Calculated properties

With PET-OMat-S (machine-learned potential), we obtain for Sc6Ir3NiPd2 (Cmmm) a volume of 17.2 Å³/atom.

Calculations on TaRuNiCu (P-1) with r2SCAN yield a volume of 13.2 Å³/atom.

With LDA, we obtain for rock-salt barium monotelluride (Fm-3m) (biaxially strained by -0.75% in the (001) plane) a computed smallest direct gap of 2.037 eV.

With PBEsol, we obtain for Rh2ZnIn (P4/mmm) (biaxially strained by +1% in the (110) plane) a computed band gap of 0.00 eV.

Calculations on SrAu2 (Fd-3m) with revTPSS yield a density of states within about 0.2 eV of the Fermi level of 0.670 states/eV per atom.

With HSE06+D3(BJ), we obtain for ZrPt2SSe5 (P3m1) a lowest optical phonon at the zone centre (negative if imaginary) of 35.36 cm⁻¹.

Calculations on InZn (I4_1/amd) (in the InSn lattice) with AM05 yield a density of states within about 0.2 eV of the Fermi level of 0.484 states/eV per atom and a mean Fermi velocity of 12.15 10⁵ m/s.

With PBEsol, we obtain for NaLaTe2 (R3m) a lowest optical phonon at the zone centre (negative if imaginary) of 82.58 cm⁻¹, a mean lattice thermal conductivity at 300 K of 1.625 W/(m K), a lattice thermal conductivity across the c axis at 300 K of 2.028 W/(m K), a lattice thermal conductivity along the c axis at 300 K of 0.819 W/(m K) and a mean lattice thermal conductivity at 300 K with a single isotope of each element of 1.634 W/(m K).

With MACE-MPA-0+D3(BJ) (machine-learned potential), we obtain for K2BaMo2O8 (R-3m) a volume of 17.8 Å³/atom.

Calculations on M-YTaO4 (C2/c) (at 1.5 GPa) with HSE06 yield a volume of 12.1 Å³/atom. Measurements on YTaO4 (P2/c) at ambient pressure find a volume of 12.22 Å³/atom (diffraction).

Calculations on ordered Sn0.5Ge0.5Se0.5Te0.5 (P2_1/m) with rVV10 yield a hole mass (harmonic mean over directions) of 0.386 m_e, a shear modulus (Hill average) of 13.75 GPa, a Young's modulus (Hill average) of 35.01 GPa and a Poisson's ratio (Hill average) of 0.273.

With PBEsol, we obtain for Ti2Hf2CN3 (Imm2) (in the Ti2Nb2CN3 lattice) a density of states within about 0.2 eV of the Fermi level of 0.311 states/eV per atom.

With MACE-MPA-0 (machine-learned potential), we obtain for LaRh2Si2C (I4/mmm) (in the LaRh2Si2N lattice) a lowest optical phonon at the zone centre (negative if imaginary) of 69.08 cm⁻¹.

Calculations on χ-WCo3 (-3% uniaxial deformation along [0001]) with BEEF-vdW yield a magnetic moment of 0.23 μB/atom.

With bond-order (force field), we obtain for CdZn2Te3 (Cc) a bulk modulus of 49 GPa.

Calculations on ordered In0.8Ga0.2P0.4Sb0.6 (R3m) (biaxially strained by -2% in the (0001) plane) with TM yield a volume of 28.6 Å³/atom.

Calculations on Sr2CaO2ClBr (I4mm) with PBEsol yield an elastic constant C33 of 81.53 GPa, an elastic constant C44 of 11.97 GPa, a Poisson's ratio (Hill average) of 0.295, a longitudinal speed of sound in a polycrystal of 4.713 km/s, a transverse speed of sound in a polycrystal of 2.542 km/s and an elastic Debye temperature of 308.1 K.

Calculations on SrLa2SnO6 (R3) with r2SCAN yield a density of 6.126 g/cm³, a mean distance to the nearest neighbour of 2.179 Å, a lattice constant a of 6.011 Å, a lattice constant c of 15.08 Å and a mean distance from the Sr site to its 6 nearest neighbours of 2.467 Å.

Calculations on Cs2AuI (R-3m) with r2SCAN yield a volume of 53.6 Å³/atom.

Calculations on CsScO2 (P4/nmm) with HSE06 yield a computed band gap of 5.09 eV.

With SevenNet-l3i5 (machine-learned potential), we obtain for NaIBr2 (R-3m) an elastic constant C44 of 0.96 GPa and a Poisson's ratio (Hill average) of 0.405.

With AM05, we obtain for Nb2Mo2CN3 (P2/m) a density of states within about 0.2 eV of the Fermi level of 0.279 states/eV per atom.

With r2SCAN, we obtain for ordered Rb0.5K2.5P (P3m1) (biaxially strained by +0.75% in the (0001) plane) (remark: without LO-TO splitting) a highest zone-center phonon of 175 cm-1.

Calculations on TiNi2 (Fd-3m) with EAM (force field) yield a longitudinal speed of sound in a polycrystal of 5.726 km/s, a transverse speed of sound in a polycrystal of 3.072 km/s and an elastic Debye temperature of 436.0 K.

With r2SCAN, we obtain for Ti2Ir (I4/mmm) (remark: without LO-TO splitting) a highest zone-center phonon of 365 cm-1.

Calculations on L12 CoPt3 with HSE06 yield a magnetic moment of 0.74 μB/atom. Experimentally, it has a saturation moment per atom of 0.61 μB.

With optB86b-vdW, we obtain for kesterite-type copper manganese tin sulfide (in the Cu2MgSnS4 lattice) a density of states within about 0.2 eV of the Fermi level of 0.104 states/eV per atom, a spin polarisation near the Fermi level of -5.33 % and a largest spin moment on one atom of 4.074 μB. In the lab, unstrained Cu2MnSnS4 (I-42m) shows an ordered moment of 4.28 μB (single crystal, for Mn, 2 K, single-crystal neutron diffraction).

With PET-MAD-S 1.6 (machine-learned potential), we obtain for ordered BeZnS0.5Te1.5 (Pmm2) a formation energy of -0.61 eV/atom.

With PBEsol, we obtain for Ca4MgZnO6 (C2/m) a transverse speed of sound in a polycrystal of 4.071 km/s and an elastic Debye temperature of 588.2 K.

Calculations on Ga4PBiSb2 (Pmm2) with LDA yield a lowest optical phonon at the zone centre (negative if imaginary) of 38.88 cm⁻¹.

Calculations on Al3RhGa2 (Immm) with MACE-MPA-0 (machine-learned potential) yield a volume of 16.3 Å³/atom.

Calculations on Te2Se (P6_3mc) with HSE06+D3 yield a volume of 29.8 Å³/atom.